r²SCAN predicts that the (110) facet of Fe2GdGeC in Cmcm has a surface formation energy of 1.93 J m-2.

r2SCAN+rVV10 predicts that hcp Fe in P63/mmc (no spin) has an E_form of 0.63 eV per atom.

HSE gives dizinc stannate in P4_122 a calculated smallest direct gap of 3.24 eV and a calculated band gap with SOC of 3.24 eV.

r²SCAN predicts that SrLa2Rh4Ge3 (strontium lanthanum rhodium germanide) in P-4m2 has an E_form of -0.77 eV per atom.

r²SCAN gives BaAu5 intermetallic in P6/mmm a volume per atom of 22.2 Å³/atom. Experimentally, BaAu5 (P6/mmm) has a volume of 21.23 Å³/atom (diffraction).

r²SCAN gives the (001) facet of Bi16O25 (bismuth oxide) in I-42m (remark: perhaps lowered by a distortion) a surface formation energy of 0.44 J m-2.

r²SCAN gives ScInS3 (scandium indium sulfide) in I4_1md a bulk elastic modulus of 59 GPa.

r2SCANh gives ordered Ag2CuPTe0.125S3.875 in P1 a volume per atom of 20.2 Å³/atom.

r2SCAN+rVV10 predicts that Cu3SbTe3 in R-3 has a magnetic moment of 0.00 Bohr magnetons per atom.

r²SCAN gives Ba2AuBi intermetallic in Fm-3m a crystallographic density Dx of 7.76 g/cm³, a formation energy with respect to competing phases of 25 meV per atom and an atomisation energy per atom of 3.47 eV per atom.

r²SCAN gives YTh5 intermetallic in Cmmm a magnetic moment of 0.00 Bohr magnetons per atom.

r²SCAN gives a neutral Ag vacancy in HgAg2GeSe2S2 in C2 (silver chemical potential at its upper limit) a ΔEf of 0.62 eV.

G0W0@r2SCAN gives Bi2TeO6 in Cmce a bandgap calculated with G0W0 of 3.25 eV.

r2SCAN+U predicts that PbV4O9 (lead vanadium oxide) in P4/n (face: (1 1 1)) has a η_OER of 1.56 V, a ΔG_O* − ΔG_OH* of 0.79 eV and an OH adsorption free energy of -0.79 eV.

r²SCAN predicts that Zr48TiSi15 (zirconium titanium silicide) in P1 has an E_form of -0.54 eV per atom.

r²SCAN gives Hf3Ta2Al3 intermetallic in P6_3/mcm (non-spin-polarized) a crystallographic density Dx of 10.82 g/cm³, an atomisation energy per atom of 6.10 eV per atom and a density of states at the Fermi level of 0.438 per eV per atom.

LDA predicts that Zr2CTe in P63/mmc has an E_form of -1.03 eV per atom.

DD-r2SCANH with spin-orbit coupling gives TeSeO4 in Ima2 a minimum direct energy gap less the fundamental gap with the dielectric-dependent hybrid DD-r²SCANH of 0.16 eV.

HSE gives Mg3SeS2 in Cmc2_1 a calculated smallest direct gap of 4.15 eV, a calculated band gap with SOC of 4.10 eV, a crystallographic density Dx of 2.51 g/cm³ and a formation energy with respect to competing phases of 11 meV per atom.

HSEsol gives Sn11ReO24 (tin rhenium oxide) in Pmmm a largest atomic magnetic moment of 1.50 μ_B, a saturation magnetisation μ_0M_s of 0.00 T and an energy of the lowest non-ferromagnetic order relative to the ferromagnetic state of -6 meV per magnetic atom.

r²SCAN predicts that the (111) facet of Ca13Al14 intermetallic in C2/m has a surface formation energy of 0.78 J m-2.

r2SCAN+rVV10 gives a neutral Si vacancy in Ba4SiAs4 in P-43n (silicon chemical potential at its upper limit) a ΔEf of 2.45 eV.

r2SCAN+rVV10 predicts that Er3O2F5 in Pnma has a bulk elastic modulus of 123 GPa.

r²SCAN gives CuGa5S8 (copper gallium sulfide) in F-43m a crystallographic density Dx of 4.32 g/cm³, a formation energy with respect to competing phases of 100 meV per atom and an atomisation energy per atom of 3.67 eV per atom.